DFT results

Task: estimate the r2SCAN result for CuNa2SbS4 in Amm2, no. 38 (biaxially strained by +3% in the (001) plane).
Answer: length of lattice vector a 4.382 angstrom, b-axis length 8.011 angstrom, lattice constant c 11.58 angstrom, calculated density 2.937 g cm⁻³, avg. NN distance rNN 2.459 angstrom and minimum distance from Cu to its nearest neighbors 2.322 angstrom

Task: estimate the HSE06 result for HgZn4SSe4 in R3m.
Answer: length of lattice vector a 4.047 angstrom, lattice constant c 50.00 angstrom, calculated density 5.690 g cm⁻³ and avg. NN distance rNN 2.452 angstrom

Q: What does HSE06 give for Zn4Cd2S2TeSe3 in Cm, no. 8 (+1% [001] uniaxial strain)?
A: The length of lattice vector a is 21.45 angstrom, the b-axis length is 4.112 angstrom, the lattice constant c is 7.217 angstrom, the calculated density is 5.079 g cm⁻³, the avg. NN distance rNN is 2.450 angstrom and the minimum distance from Se to its nearest neighbors is 2.457 angstrom.

Task: estimate the r2SCAN result for Pt6TiHf3 in Amm2, no. 38.
Answer: length of lattice vector a 4.842 angstrom, b-axis length 4.844 angstrom, lattice constant c 14.59 angstrom, calculated density 17.02 g cm⁻³, avg. NN distance rNN 2.719 angstrom and minimum distance from Ti to its nearest neighbors 2.671 angstrom

Task: estimate the r2SCAN result for PdCoFe10 in C2/m, no. 12 (-2% [010] uniaxial strain).
Answer: length of lattice vector a 8.309 angstrom, b-axis length 5.635 angstrom, lattice constant c 6.498 angstrom, calculated density 8.342 g cm⁻³, avg. NN distance rNN 2.463 angstrom and minimum distance from Fe to its nearest neighbors 2.438 angstrom

Task: estimate the PBEsol result for Cu3NiCo in Cm, no. 8.
Answer: length of lattice vector a 10.60 angstrom, b-axis length 3.519 angstrom, lattice constant c 10.27 angstrom, calculated density 9.355 g cm⁻³, avg. NN distance rNN 2.446 angstrom and ∠(a, c) of the conventional cell 121.0 degrees

Q: What does PBEsol give for LaZnGe2 in P21/m?
A: The length of lattice vector a is 4.405 angstrom, the b-axis length is 4.447 angstrom, the lattice constant c is 8.767 angstrom, the calculated density is 6.981 g cm⁻³, the avg. NN distance rNN is 2.639 angstrom and the ∠(a, c) of the conventional cell is 104.5 degrees.

Q: What does r2SCAN give for W2ZrNbC4 in P2/m, no. 10?
A: The length of lattice vector a is 5.455 angstrom, the b-axis length is 3.160 angstrom, the lattice constant c is 5.475 angstrom, the calculated density is 11.19 g cm⁻³ and the avg. NN distance rNN is 2.206 angstrom.

Task: estimate the HSE06 result for Al2SSe2 in I41md, no. 109 (-1.2% [110] uniaxial strain).
Answer: length of lattice vector a 6.967 angstrom, lattice constant c 11.27 angstrom, calculated density 2.964 g cm⁻³, avg. NN distance rNN 2.286 angstrom, minimum distance from S to its nearest neighbors 2.203 angstrom and longest center-to-vertex distance in the S coordination polyhedron 2.203 angstrom

Q: What does HSE06+D3 give for C10H4Cl2N2S in P-1, no. 2?
A: The length of lattice vector a is 6.987 angstrom, the b-axis length is 8.700 angstrom, the lattice constant c is 9.482 angstrom, the calculated density is 1.695 g cm⁻³, the avg. NN distance rNN is 1.282 angstrom and the minimum distance from H to its nearest neighbors is 1.082 angstrom.
In the lab, it shows a = 6.888, b = 8.696, c = 9.612 Å (single crystal, 299 K, single-crystal diffraction, on the paper's own axes).

Task: estimate the PBEsol result for CrVTiN3 in P3m1, no. 156.
Answer: length of lattice vector a 2.941 angstrom, lattice constant c 7.026 angstrom, calculated density 6.082 g cm⁻³ and avg. NN distance rNN 2.047 angstrom

Q: What does r2SCAN give for Ru2Al3 in I4/mmm (at 7.5 GPa)?
A: The length of lattice vector a is 3.044 angstrom, the lattice constant c is 14.07 angstrom, the calculated density is 7.210 g cm⁻³, the avg. NN distance rNN is 2.515 angstrom, the minimum distance from Ru to its nearest neighbors is 2.489 angstrom and the longest center-to-vertex distance in the Ru coordination polyhedron is 3.044 angstrom.

Q: What does HSE06 give for HfAgScS4 in Imma, no. 74 (-3% [010] uniaxial strain)?
A: The length of lattice vector a is 7.539 angstrom, the b-axis length is 7.378 angstrom, the lattice constant c is 10.92 angstrom, the calculated density is 5.025 g cm⁻³, the avg. NN distance rNN is 2.514 angstrom and the minimum distance from Hf to its nearest neighbors is 2.528 angstrom.

Q: What does HSE06+D3 give for C6H8As2O4S in P21/m, no. 11 (remark: doubtful: two programs disagree under rVV10)?
A: The length of lattice vector a is 7.428 angstrom and the b-axis length is 6.653 angstrom.

Task: estimate the r2SCAN result for CoNbHfSi2 in C2/m, no. 12 (biaxially strained by +1.5% in the (010) plane).
Answer: length of lattice vector a 9.767 angstrom, b-axis length 3.761 angstrom, lattice constant c 9.328 angstrom, calculated density 8.599 g cm⁻³, avg. NN distance rNN 2.412 angstrom and minimum distance from Si to its nearest neighbors 2.208 angstrom

Task: estimate the r2SCAN+rVV10 result for 2H-MoTe2.
Answer: length of lattice vector a 3.542 angstrom, lattice constant c 14.18 angstrom, calculated density 7.569 g cm⁻³, avg. NN distance rNN 2.721 angstrom, minimum distance from Mo to its nearest neighbors 2.721 angstrom and longest center-to-vertex distance in the Mo coordination polyhedron 2.721 angstrom
As measured, it has a = 3.517 Å (trigonal prismatic coordination) and a density of 7.7 g/cm³ (hexagonal, 298 K).